Computed values

compound; symmetry; system; experiment; functional; remark; result
CdO₂Zn; Cm; Va_Zn (q = 0), biaxial ε_∥ = +3%, (10-10) plane in the ordered lattice's basis, cell size 36 atoms, μ_i at pure-element values; -; r2SCAN; -; energy of formation 5.81 eV
Br₆CrV; -; 2D sheet; -; PBEsol; doubtful: it includes the strain energy of another functional's geometry; enthalpy of mixing from the two-dimensional end members CrBr₃ and VBr₃ of the same structure type 10.54 meV atom⁻¹
B4 MgO; -; (10-10) surface plane, film 5.7 angstroms in thickness; MgO (Fm-3m): electron affinity 1 eV; PBEsol; -; electron affinity 2.66 eV
Ca₂MoO₈W; C2; Y_Ca (site 1 of 2), site fraction 1/4; -; PBE; -; ΔE_sub -0.11 eV
C₂Cs₂Pd; P-3m1; (11-20) surface plane, film 8.6 angstroms in thickness; -; HSE06@PBE; -; electron affinity 1.48 eV
GeN₈Si₅; Pm; -; -; HSE06@PBE; -; "computed maximum gap around the Fermi energy 5.457 eV; computed HOMO-LUMO gap 5.457 eV"
Ta; Im-3m; (111) surface, 16.3 Å film; Ta (Im-3m): mean surface energy 2.5 J/m² (at the melting point); EAM (force field); -; surface energy per unit area 2.53 J/m²
C₂SiTa; R3m; -; -; PBEsol; -; volume 12.2 Å³ per atom
Al₆SSe₃Te₂; -; As_Se (site 2 of 2) in a sheet, site fraction 1/9; -; PBE; doubtful: it includes the strain energy of another functional's geometry; ΔE_sub 1.73 eV
Ti4CN3; Pmmm; Cl substituting for N (site 2 of 2), 16.7% Cl; -; LDA; -; "unit-cell parameter a 3.033 angstrom; b 4.292 angstrom; cell parameter along the c axis 6.117 angstrom; average nearest-neighbor distance at the 6-coordinate dopant site 2.366 angstrom; lattice volume change on a per-atom basis 7.632 %"
LuO₃Sb; R-3; -; -; PBEsol; -; volume 14.4 Å³ per atom
rutile CrO₂; P4₂/mnm; (001) surface plane, film 5.8 angstroms in thickness; -; WC; -; electron affinity 5.51 eV
4H-Ge; P6₃/mmc; -; Ge (Fd-3m): volume 22.63 Å³/atom (298 K, diffraction); PBE; -; volume 23.8 Å³ per atom
InGa2AlSb4; Cm; -; -; PBE; -; "G_H 25.35 GPa; modulus of elasticity (Hill average) 63.53 GPa; highest Γ-point phonon frequency of the simulation cell 293.9 cm^-1; energy of mixing ΔE_mix (reference states: Ga₃AlSb₄ and In₃AlSb₄, both in space group Cm) 7.630 meV atom⁻¹; ν_H 0.253; estimated Vickers hardness (empirical correlation) 3.828 GPa"
Br₃CsZr; P6₃/mmc; (10-10) surface plane, film 6.9 angstroms in thickness; -; PBEsol; -; electron work function 2.58 eV
FeS; -; Au substituting for Fe in a sheet, 5.56% Au; -; PBE; -; electron work function 4.79 eV
Ba₂S₆ScTa; R-3; (11-20) surface plane, film 7.1 angstroms in thickness; -; PBE; -; electron affinity 4.41 eV
BiSb3Se2Te4; Cm; sheet, 1 layer; -; r²SCAN+D3(BJ); -; ionization potential (IP) 5.16 eV
α2-AlTi₃; -; Zn_Al, site fraction 1/6; -; PET-OMat-S (machine-learned potential); -; ΔE_sub 0.63 eV
SrCa3Zn2N4; Amm2; -; -; PBEsol; -; electron effective mass 1.28 mₑ
NbS₂; P6₃/mmc; 2D sheet, 3 ML; -; PBE+D3(BJ); -; electron work function 6.12 eV
O₂Ti; Fd-3m; Ga_Ti, site fraction 1/8; -; revPBE; doubtful: it includes the strain energy of another functional's geometry; ΔE_sub 6.25 eV
IrPd; P4/mmm; -; -; PBEsol; -; volume 14.3 Å³ per atom
AsCd₂Cl; P3m1; (11-20) surface plane, film 6.6 angstroms in thickness; -; PBE+D3; doubtful: it includes the strain energy of another functional's geometry; surface energy per unit area 0.39 J/m²